DFT results

- orthorhombic CrThS₃ in Pnma: r2SCAN+rVV10 maximum on-site magnetic moment 3.24 Bohr magnetons, saturation magnetisation μ_0M_s 0.00 T, magnetic energy difference ΔE = E_other − EFM (lowest-energy other order) -13 meV per magnetic atom
- orthorhombic diiron nitride: GGA-PBEsol maximum on-site magnetic moment 1.40 Bohr magnetons, saturation magnetisation μ_0M_s 0.00 T, absolute spin polarisation at the Fermi level 0.00 %, magnetic energy difference ΔE = E_other − EFM (lowest-energy other order) -5 meV per magnetic atom [experiment: ordered moment = 0.06 μB (for Fe, average moment per Fe), saturation moment per atom = 0.033 μB (ζ)]
- orthorhombic W₂NiC₂ in Pmm2: r²SCAN maximum on-site magnetic moment 0.80 Bohr magnetons, absolute spin polarisation at the Fermi level 41 %
- tetragonal Co₂Au₂O₅ in P4₂mc: r2SCAN+U maximum on-site magnetic moment 2.45 Bohr magnetons, saturation magnetisation μ_0M_s 0.00 T, magnetic energy difference ΔE = E_other − EFM (lowest-energy other order) -44 meV per magnetic atom
- orthorhombic Cr₂ZnGe in Pmmn: r²SCAN maximum on-site magnetic moment 3.38 Bohr magnetons, saturation magnetisation μ_0M_s 0.00 T, absolute spin polarisation at the Fermi level 0.00 %, magnetic energy difference ΔE = E_other − EFM (lowest-energy other order) -288 meV per magnetic atom
- triclinic Gd₃TiO₆ in P1: r2SCAN+U (remark: the magnetic order is undecided) maximum on-site magnetic moment 6.87 Bohr magnetons, saturation magnetisation μ_0M_s 0.58 T, magnetic energy difference ΔE = E_other − EFM (lowest-energy other order) -8.7 meV per magnetic atom
- BaTi2O4 in P2/c: r2SCAN+U maximum on-site magnetic moment 0.65 Bohr magnetons, saturation magnetisation μ_0M_s 0.00 T, magnetic energy difference ΔE = E_other − EFM (lowest-energy other order) -8 meV per magnetic atom
- tetragonal Fe₄Al₅ in P4/m: r²SCAN maximum on-site magnetic moment 2.18 Bohr magnetons, saturation magnetisation μ_0M_s 0.00 T, absolute spin polarisation at the Fermi level 0.00 %, magnetic energy difference ΔE = E_other − EFM (lowest-energy other order) -75 meV per magnetic atom
- trigonal SrCr₃Ga₅ in P3m1: r²SCAN maximum on-site magnetic moment 3.49 Bohr magnetons, saturation magnetisation μ_0M_s 0.01 T, absolute spin polarisation at the Fermi level 10 %, magnetic energy difference ΔE = E_other − EFM (lowest-energy other order) -217 meV per magnetic atom
- trigonal CoGaNbS₄ in P-3m1: r2SCAN+rVV10 maximum on-site magnetic moment 1.18 Bohr magnetons, saturation magnetisation μ_0M_s 0.06 T, absolute spin polarisation at the Fermi level 59 %, magnetic energy difference ΔE = E_other − EFM (lowest-energy other order) -47 meV per magnetic atom
- monoclinic Co₇Ge₂ in C2/m: r²SCAN maximum on-site magnetic moment 1.86 Bohr magnetons, saturation magnetisation μ_0M_s 1.36 T, absolute spin polarisation at the Fermi level 63 %, magnetic energy difference ΔE = E_other − EFM (lowest-energy other order) 86 meV per magnetic atom
- BaV2Sb2 in I4/mmm: r²SCAN (remark: the magnetic order is undecided) maximum on-site magnetic moment 2.63 Bohr magnetons, saturation magnetisation μ_0M_s 0.50 T, absolute spin polarisation at the Fermi level 100 %, magnetic energy difference ΔE = E_other − EFM (lowest-energy other order) 3 meV per magnetic atom
- monoclinic Cu₃NiSi₄O₁₂ in P2/m: r2SCAN+U (remark: the magnetic order is undecided) maximum on-site magnetic moment 1.71 Bohr magnetons, saturation magnetisation μ_0M_s 0.05 T, magnetic energy difference ΔE = E_other − EFM (lowest-energy other order) -3 meV per magnetic atom
- tetragonal PaMn₂Ge₂ in I4/mmm: r²SCAN maximum on-site magnetic moment 3.55 Bohr magnetons, saturation magnetisation μ_0M_s 0.06 T, absolute spin polarisation at the Fermi level 6 %, magnetic energy difference ΔE = E_other − EFM (lowest-energy other order) -93 meV per magnetic atom
- orthorhombic SnMo₂O₇ in Pnma: r2SCAN+rVV10 (remark: the magnetic order is undecided) maximum on-site magnetic moment 0.11 Bohr magnetons, saturation magnetisation μ_0M_s 0.04 T, absolute spin polarisation at the Fermi level 29 %, magnetic energy difference ΔE = E_other − EFM (lowest-energy other order) 0.0 meV per magnetic atom
- CoGaSb2 in P1: r2SCAN+rVV10 (remark: the magnetic order is undecided) maximum on-site magnetic moment 0.43 Bohr magnetons, saturation magnetisation μ_0M_s 0.01 T, absolute spin polarisation at the Fermi level 25 %, magnetic energy difference ΔE = E_other − EFM (lowest-energy other order) 0.0 meV per magnetic atom